{"formula": "NbAlAs2Br2", "sg": "#6", "xc": "MS2", "electron band mass [m_0]": 0.52}
{"formula": "MoW3S8", "sg": "#25", "case": "neutral missing sulfur atom (site 3 of 4), 24-atom supercell", "xc": "HSE06@PBE", "theoretical width of the largest electronic gap close to E_F [eV]": 0.967, "theoretical E_gap (HOMO-LUMO) [eV]": 0.967, "expt.": "Mo0.25W0.75S2 (alloy, P63/mmc): band gap 2.27 eV (1 layer, 300 K, scanning tunnelling spectroscopy)"}
{"formula": "Zr2CSi", "sg": "#26", "case": "neutral carbon on the silicon site, 32-atom supercell", "xc": "GGA-PBE", "near-Fermi-level density of states (DOS, window half-width ≈ 0.4 eV) [states/eV per atom]": 0.325}
{"formula": "Mg3SiGe2N6", "sg": "#157", "xc": "GGA-PBEsol", "electron band mass [m_0]": 0.18}